| Compound | Space group | expt. | Theory | Remark | Result |
|---|---|---|---|---|---|
| CsLi2Sb | Fm-3m | - | HSE06, of the electrons alone, at long wavelengths | - | birefringence magnitude 0.000; refractive index 2.870 |
| LiHF2 | R-3m | formation enthalpy -225.22 kcal/mol (298 K) | r2SCAN+rVV10 | - | formation energy -2.49 eV atom⁻¹ |
| SnSiO4 | Cmmm | - | DFT-r2SCAN | - | electron effective mass for density of states calculations 0.30 m_0; electron effective mass in the lightest direction 0.28 m_0; maximum directional electron effective mass 0.33 m_0; interband spacing to the next-higher band at the electron band edge 3.78 eV; hole DOS mass 1.43 m_0; m_h* along the lightest direction 1.36 m_0 |
| InI | Cmcm | - | DFT-r2SCAN | - | m_h* along the lightest direction 0.17 m_0; effective hole mass m_h* along the direction of largest mass 0.58 m_0; hole DOS mass 0.77 m_0; vertical energy spacing from the valence band edge to the next band below 0.79 eV; smallest energy separation to the next band among states near the valence band maximum 0.52 eV; magnitude of the exchange splitting of the valence band edge 0.00 eV |
| BaCu2S2 | I4/mmm | - | DFT-r2SCAN | - | density 5.71 g/cc; decomposition energy (negative if stable) 12 meV/atom; E_coh per atom 4.26 eV atom⁻¹ |
| CsSiBr3 | R3m | - | r2SCAN+rVV10 | - | density 3.87 g/cc; decomposition energy (negative if stable) 139 meV/atom; E_coh per atom 3.14 eV atom⁻¹ |
| chalcopyrite MgSiAs2 | - | - | DFT-r2SCAN | - | density 3.59 g/cc; decomposition energy (negative if stable) -21 meV/atom; E_coh per atom 3.45 eV atom⁻¹ |
| BaSr2UN4 | Fmm2 | - | DFT-PBEsol | - | mean frequency-normalised phonon broadening at 300 K from Boltzmann transport with the PBEsol functional 4.8 %; smallest eigenvalue of the κ_lat tensor at T = 300 K (PBEsol) 1.80 W/(m K); anisotropy factor of κ_lat at T = 300 K (maximum/minimum, PBEsol functional) 1.9; κ_L in the highest-conductivity direction (BTE, PBEsol, 300 K) 3.43 W/(m K); phonon mean free path at 50% cumulative lattice thermal conductivity at 300 K (BTE, PBEsol) 9.4 nm; average κ_L at 300 K without isotope scattering (PBEsol, phonon BTE) 2.41 W/(m K) |
| BiBr3 | Cmcm | - | r2SCAN+D4 | - | electron effective mass for density of states calculations 2.00 m_0; smallest splitting between the lowest and next conduction bands near the conduction band minimum 0.00 eV; electron effective mass in the lightest direction 0.11 m_0; maximum directional electron effective mass 23.45 m_0; interband spacing to the next-higher band at the electron band edge 0.17 eV; hole DOS mass 1.77 m_0 |
| AcIF2 | R-3m | - | DFT-PBEsol | - | calculated E_g (direct) 4.32 eV |
| BaCu2O2 | I41/amd | volume 16.48 Å³/atom (diffraction) | DFT-r2SCAN | - | mean atomic volume 16.5 Å³/atom |
| Y2Al | Pnma | - | DFT-r2SCAN | - | mean atomic volume 26.7 Å³/atom |
| Li6BAs3 | R-3c | - | r2SCAN+D4 | - | calculated band gap E_g 0.93 eV |
| Pt3TlAs | P4mm | - | phonons alone in r2SCAN, at 300 K | - | mean free path of conduction electrons at 300 K with the r2SCAN meta-GGA 18.8 nm |
| chalcopyrite AgGaS2 | I-42d | highest zone-centre phonon 368.3 cm⁻¹ (E(TO) mode) | r2SCAN+rVV10 | without LO-TO splitting | highest optical phonon frequency at Γ 367 1/cm |
| K3Nb3W2O15 | Cmm2 | - | DFT-r2SCAN | - | net magnetization 0.00 μB/atom |